Simulation summary

r2SCAN+U+rVV10 gives rhombohedral HfV2O7 (hafnium vanadate) in R-3 a volume per atom of 16.5 Å³/atom. Experiment gives HfV2O7 (Pa-3) a volume of 16.77 Å³/atom (diffraction).
DFT-PBEsol predicts that monoclinic Sr3Nb4O8Te in C2/m has a net magnetic moment μ of 0.00 Bohr magnetons per atom.
DFT-r2SCAN predicts that tetragonal Lu2CrThO8 in P-42m has a volume per atom of 13.3 Å³/atom.
r2SCAN+U gives tetragonal Ti2Nb7O9 in P4/mmm a largest atom-resolved magnetic moment of 0.31 Bohr magnetons, a magnetization of 0.00 T, a magnitude of the spin polarisation P at the Fermi energy of 0.00 % and an energetic preference for ferromagnetism over the lowest-lying alternative ordering of -14 meV per magnetic atom.
DFT-r2SCAN predicts that monoclinic Cs3InSb2 in C2/m (temperature: 300) has a c-axis lattice thermal conductivity at 300 K from the Boltzmann transport equation with r2SCAN of 0.17 W/m·K.
DFT-r2SCAN predicts that hexagonal Hf2BeB3 in P-6m2 has a bulk modulus B of 222 GPa.
r2SCAN+rVV10 predicts that a (701)-oriented surface of orthorhombic Pb2Se11 in P2_12_12 (remark: perhaps lowered by a distortion) has a surface formation energy of 0.32 J m-2.
r2SCAN with the coupling to phonons predicts that Pd6PH2 in Pmma (spin-orbit: if heavy) has a γ (r2SCAN, with SOC correction if any) of 12.65 mJ/(mol K²).